When Hf2S3O [No. 4] is calculated with PBE, the calculated bandgap is 1.31 eV.
We ran LDA on CaAl2Si2-type BaCd2As2 [P-3m1] (remark: doubtful: the gap is so narrow that the bands may be crossed or inverted) and found that its calculated bandgap is 0.07 eV. In experiments on it, the band gap is 0.73 eV (powder, photoluminescence).
When SnSi2 [No. 44] (applied [010]–[001] shear of +2.25%) is calculated with rev-vdW-DF2, the calculated bandgap is 0.32 eV.
When Ga3PAs2 [No. 156] (lattice fixed to that of In3PAs2) is calculated with PBE0 (remark: doubtful: the run may have ended in a false, metastable or unconverged electronic or spin state), the calculated bandgap is 0.00 eV.
We ran PBE on silver bismuth selenide [No. 141] and found that its calculated bandgap is 0.00 eV. As measured, AgBiSe2 (P-3m1) has a band gap of 0.6 eV (at an unstated temperature).
We ran RPBE+D3 on Sn2CO6 [No. 21] and found that its calculated bandgap is 1.69 eV.
When beta-silicon carbide is calculated with HSE06@PBE, the calculated bandgap is 2.28 eV. When it is measured, the band gap is 2.36 eV (3C, approximate).
When ordered Ta0.5Nb0.5P2 [No. 8] ([100] axis strained uniaxially by +3.6%) is calculated with PBEsol, the calculated bandgap is 0.00 eV.
We ran PBEsol on KYTi2O6 [No. 123] and found that its calculated bandgap is 1.60 eV.
We ran B3PW91 on ordered AlAs0.5Sb0.5 [No. 156] and found that its calculated bandgap is 1.36 eV.
We ran r2SCAN on In2TeSe [P4/mmm] and found that its calculated bandgap is 0.00 eV.
We ran PBE+D3(BJ) on ordered WSnS1.5Se2.5 [No. 156] and found that its calculated bandgap is 0.00 eV.
We ran HSE06 on hedenbergite (CaFeSi2O6) (nonmagnetic calculation) and found that its calculated bandgap is 4.40 eV.
When L12 Pt3Ga ([001] axis strained uniaxially by +3%) is calculated with PBE, the calculated bandgap is 0.00 eV.
When W2MoN3 [No. 44] is calculated with PBEsol, the calculated bandgap is 0.00 eV.
We ran r2SCAN on rutile (titanium dioxide) (under biaxial strain of +2.25% in the (001) plane) and found that its calculated bandgap is 2.25 eV. Experimentally, unstrained TiO2 (rutile, P42/mnm) has a band gap of 3.05 eV.
We ran HSE06@PBE on La4S5O [No. 8] (under biaxial strain of -1.2% in the (001) plane) and found that its calculated bandgap is 3.29 eV.
We ran HSE06@PBE on ordered Ge2.5Si0.5N4 [No. 216] (uniaxial ε_[111] = +4.5%, ε⊥ = 0) and found that its calculated bandgap is 2.77 eV.
We ran PBE+D3(BJ) on ordered W0.25Mo0.75S2 [No. 25] (under biaxial strain of +3% in the (010) plane) and found that its calculated bandgap is 0.48 eV.
We ran HSE06@PBE on a freestanding sheet of ordered W0.5Mo0.5STe and found that its calculated bandgap is 1.66 eV.
When ordered In0.25Ga0.25Al0.5N [No. 115] is calculated with PBE, the calculated bandgap is 1.62 eV.
When NaCl-type cadmium sulphide is calculated with GW (G0W0 from PBE), the calculated bandgap is 1.23 eV. In the lab, CdS (wurtzite, zincblende) shows a band gap of 2.42 eV (300 K, direct).
We ran PBEsol on ordered Fe2As0.5P0.5 [No. 99] (under biaxial strain of -1.2% in the (001) plane) and found that its calculated bandgap is 0.00 eV.
When ordered Sn0.25Si0.25Ge0.5 [No. 8] (under biaxial strain of -1% in the (100) plane) is calculated with PBE (remark: doubtful: so small a gap may close between the k-points), the calculated bandgap is 0.08 eV.